Calculated properties

Task: estimate the BLYP result for a neutral In_i center in AsIn2P (R3m) (calculated in a cell of 32 atoms).
Answer: computed energy gap between occupied and unoccupied states 0.000 eV

Task: estimate the GGA-PBEsol result for Cs4SnTeS3 (R3m).
Answer: enthalpy of mixing ΔH_mix from the P-43m end members Cs4SnS4 and Cs4SnTe4 19.35 meV/atom

Task: estimate the PBE+D3(BJ) result for a Cl_Se center in HfS3SeSn (P3m1) (1/4 substitution).
Answer: computed largest gap near E_F 0.734 eV and computed energy gap between occupied and unoccupied states 0.000 eV

Task: estimate the r²SCAN result for TiW2 (100) (Fmmm) (film 7.8 angstroms in thickness).
Answer: DOS near E_F (about ±0.2 eV) 0.813 states/eV per atom

Task: estimate the r²SCAN result for Fe2Mn (10-10) (P-3m1) (film 6.8 angstroms in thickness) (remark: doubtful: it includes the strain energy of another functional's geometry).
Answer: specific surface energy 2.32 J/m^2

Q: What does r2SCAN+D3(BJ) give for the (010) surface of In2GaAlAs3P (Cm) (10.3 Å film)?
A: The VBM depth below vacuum is 5.34 eV.

Task: estimate the revTPSS result for a neutral Mo vacancy (site 1 of 2) in WMoN2 (P3m1) (32-atom cell, from the pure elements) (remark: doubtful: it includes the strain energy of another functional's geometry).
Answer: defect formation enthalpy ΔH_f 0.97 eV

Task: estimate the rVV10 result for Mg2Cd2Zn8O11Cl (P1).
Answer: computed largest gap near E_F 0.753 eV and computed energy gap between occupied and unoccupied states 0.000 eV

Q: What does DFT-LDA give for Ga2PSb (11-20) (P3m1) (film 4.1 angstroms in thickness)?
A: The specific surface energy is 0.52 J/m^2.

Task: estimate the PET-OMat-S (machine-learned potential) result for a sheet of LuLaTe6 (Amm2) (1 layer) (remark: doubtful: it includes the strain energy of another functional's geometry).
Answer: formation energy from the elements -0.94 eV/atom

Q: What does PET-OMat-S (machine-learned potential) give for CoGe2Pd (Pmn21)?
A: The volume is 14.9 A^3/atom.

Task: estimate the r²SCAN result for the (110) surface of tetragonal LaVO4 (I41/amd) (7.9 Å film).
Answer: VBM depth below vacuum 7.39 eV

Q: What does LDA (VWN) give for the (001) surface of rock-salt BaSe (Fm-3m) (6.6 Å film)?
A: The computed band gap is 2.01 eV.
Experiment gives bulk BaSe (Fm-3m) a band gap of 3.6 eV.

Q: What does optB88-vdW give for N3Ta2Zr (10-10) (P-62m) (film 13.7 angstroms in thickness)?
A: The DOS near E_F (about ±0.2 eV) is 0.357 states/eV per atom.

Task: estimate the AM05 result for beta-silicon nitride (0001) (film 5.8 angstroms in thickness) (remark: doubtful: it includes the strain energy of another functional's geometry).
Answer: specific surface energy 2.82 J/m^2
When Si3N4 (phase not stated) is measured, the mean surface energy is 1.8 J/m² (clean powder).

Q: What does vdW-DF-cx give for MoW (100) (Cmmm) (film 7.9 angstroms in thickness) (remark: doubtful: it includes the strain energy of another functional's geometry)?
A: The specific surface energy is 4.29 J/m^2.

Q: What does r2SCAN+D3(BJ) give for a sheet of GaInSe2 (P3m1) (1L)?
A: The cleavage energy E_cl is 0.26 J/m^2.

Task: estimate the PBE+D3 result for CsCl-type AgLi (110) (Pm-3m) (film 17.6 angstroms in thickness).
Answer: work function 3.46 eV

Task: estimate the GGA-PBE result for hexagonal antiperovskite Ba3BiN (10-10) (film 20.2 angstroms in thickness).
Answer: VBM depth below vacuum 3.04 eV

Q: What does GGA-PBEsol give for a neutral C_i center in Li (lithium) (Fm-3m) (calculated in a cell of 36 atoms)?
A: The DOS near E_F (about ±0.4 eV) is 0.462 states/eV per atom.

Task: estimate the optB88-vdW result for a neutral V_Mo center in MoNbS2Se2 (P-6m2) (calculated in a cell of 24 atoms).
Answer: DOS near E_F (about ±0.4 eV) 0.686 states/eV per atom

Q: What does PW91 give for AlSi2Y2 (Immm)?
A: The DOS near E_F (about ±0.4 eV) is 0.434 states/eV per atom.

Q: What does HSE give for a sheet of Ge4Te3Se?
A: The VBM depth below vacuum is 4.59 eV.

Task: estimate the MS2 result for B4Rb4S3Se9 (P1) (remark: doubtful: it includes the strain energy of another functional's geometry).
Answer: enthalpy of mixing ΔH_mix from the P21/c end members RbBSe3 and RbBS3 0.731 meV/atom

Task: estimate the PBE+D3(BJ) result for NaAgGa2Br8 (Amm2).
Answer: formation energy from the elements -1.05 eV/atom

Q: What does GGA-PBEsol give for AlGaO3 (11-20) (R3c) (film 9.8 angstroms in thickness)?
A: The CBM depth below vacuum is 4.83 eV.

Q: What does GGA-PBEsol give for the (001) surface of ZrS2 (P21/c) (9.3 Å film)?
A: The VBM depth below vacuum is 5.37 eV.
In the lab, ZrS2 (P-3m1) shows an ionisation energy of 6.9 eV (single crystal, (001) face, photoemission threshold).

Q: What does PET-OMat-S (machine-learned potential) give for a neutral Se-on-S antisite in MoTaS2Se2 (P-6m2) (24-atom cell, from the pure elements) (remark: doubtful: it includes the strain energy of another functional's geometry)?
A: The defect formation enthalpy ΔH_f is 0.50 eV.

Q: What does GGA-PBE give for a sheet of CdI2-type platinum diselenide (1L)?
A: The CBM depth below vacuum is 4.32 eV.

Q: What does PET-OMAD-S+D3(BJ) (machine-learned potential) give for AlAs3Ga2In3P3 (10-10) (P31m) (film 6.2 angstroms in thickness)?
A: The specific surface energy is 0.81 J/m^2.

Q: What does GGA-PBEsol give for a Si_Al center in C11b AlCr2 (dopant: Si, 11.1%)?
A: The lattice parameter along the a axis is 2.922 angstrom, the unit-cell edge length c is 8.512 angstrom, the average distance from the dopant site to its 14 nearest neighbors is 2.681 angstrom and the atomic volume change ΔΩ/Ω_0 is -1.087 %.

Task: estimate the AM05 result for Pb substituting for In in Sc2InAl2N5 (R3m) (1 in 4) (remark: doubtful: it includes the strain energy of another functional's geometry).
Answer: ΔE_sub 2.53 eV